Computed values

r2SCAN predicts that monoclinic Li1 O3 Ru1 [P2_1/c] (remark: doubtful: it includes the strain energy of another functional's geometry) has a formation energy of -1.38 eV/atom.

SCAN gives tetragonal Ca1 Cr1 O2 [P4/mmm] (remark: not the ground state) a net magnetic moment of 0.85 μB/atom.

MACE-MPA-0 (machine-learned potential) predicts that orthorhombic Ge4 Ni1 Ti1 [F222] has a volume of 15.9 Å³/atom.

HISS predicts that cubic Ir3 Mn4 Rh4 Ru1 Si4 [P-43m] has a net magnetic moment of 1.20 μB/atom.

PBEsol gives tetragonal Co1 Fe4 Ni1 Pt6 [P4/mmm] (under 4 GPa) a volume of 13.0 Å³/atom.

PBEsol gives trigonal Co8 Mo1 Ni1 Ta2 [P3m1] a theoretical band gap of 0.00 eV.

r2SCAN gives La2FeIr4Sn3 [P-4m2] an elastic constant C13 of 118.4 GPa, an elastic constant C33 of 197.6 GPa, an elastic constant C44 of 36.12 GPa, a largest spin moment on one atom of 3.220 μB, a Poisson's ratio (Hill average) of 0.382 and a longitudinal speed of sound in a polycrystal of 4.016 km/s.

PBEsol gives tetragonal Co1 Pd9 V2 [P4/mmm] a density of 11.08 g/cm³, a mean distance to the nearest neighbour of 2.669 Å, a lattice constant a of 3.816 Å, a lattice constant c of 11.51 Å and a mean distance from the V site to its 12 nearest neighbours of 2.698 Å.

r2SCAN predicts that NbAs2 [C2/m] (+1.2% biaxial strain in the (001) plane) has an energy relative to the unstrained cell of 4.350 meV/atom and a mean in-plane stress, positive in tension of 3.306 GPa.

vdW-DF-cx gives anti-K2NiF4-type K4OBr2 (+3% axial strain in the [110] direction) (remark: doubtful) a hole mass (harmonic mean over directions) of 1.567 m_e.

HSE06 predicts that orthorhombic Ce1 Ni1 [Cmcm] (+0.5% axial strain in the [010] direction) has a theoretical band gap of 0.00 eV. In experiments on unstrained Ce1 Ni1 (Cmcm), the band gap is 0 eV (a metal, no gap).

vdW-DF-cx gives orthorhombic Al1 Cu1 S1 Te1 [Ama2] (remark: doubtful: it includes the strain energy of another functional's geometry) a formation energy of -0.47 eV/atom.

PBEsol0 gives trigonal Cd1 Se4 Te2 Zn5 [P31m] (biaxially strained by -1.6% in the (0001) plane) a theoretical band gap of 2.35 eV.

HSE06 gives orthorhombic Ba1 O4 Sn1 Sr1 [Cmcm] a density of 6.195 g/cm³, a mean distance to the nearest neighbour of 2.188 Å, a lattice constant a of 5.809 Å, a lattice constant b of 12.94 Å, a lattice constant c of 5.813 Å and a mean distance from the Ba site to its first shell of neighbours of 2.527 Å.

MGGAC gives Hf3Zr3CoBi2 [P-62m] (+0.5% biaxial strain in the (0001) plane) a density of states within about 0.2 eV of the Fermi level of 0.621 states/eV per atom.

r2SCAN+rVV10 predicts that Fe3Co2 [I4/mmm] (remark: doubtful: it includes the strain energy of another functional's geometry) has a formation energy of -0.11 eV/atom.

rVV10 gives monoclinic C20H28F2O4 [P2_1/c] a bulk modulus of 14 GPa.

r2SCAN gives TiCr2NbO8 [C222] (at 3 GPa) a longest distance from O to its first shell of neighbours of 2.001 Å and a change in volume of -1.529 %.

r2SCAN gives Pd5Hf [Cmmm] a density of 12.64 g/cm³, a mean distance to the nearest neighbour of 2.773 Å, a lattice constant a of 3.994 Å, a lattice constant b of 11.71 Å, a lattice constant c of 3.992 Å and a mean distance from the Hf site to its 12 nearest neighbours of 2.792 Å.

MVS gives Co3C [R-3c] a net magnetic moment of 0.99 μB/atom.

r2SCAN gives rhombohedral C5 Ti2 W1 Zr2 [R-3m] (under 4 GPa) a density of states within about 0.4 eV of the Fermi level of 0.226 states/eV per atom.

SevenNet-l3i5 (machine-learned potential) gives cubic lithium molybdate [Fd-3m] a longitudinal speed of sound in a polycrystal of 5.565 km/s, a transverse speed of sound in a polycrystal of 2.911 km/s and an elastic Debye temperature of 433.0 K.

WC predicts that tetragonal Co1 Ni6 Rh1 [P4/mmm] has a net magnetic moment of 0.84 μB/atom.

PET-OMat-S (machine-learned potential) gives tetragonal Ag1 Al3 Ba2 In4 [P-4m2] a lowest optical phonon at the zone centre (negative if imaginary) of 18.78 cm⁻¹.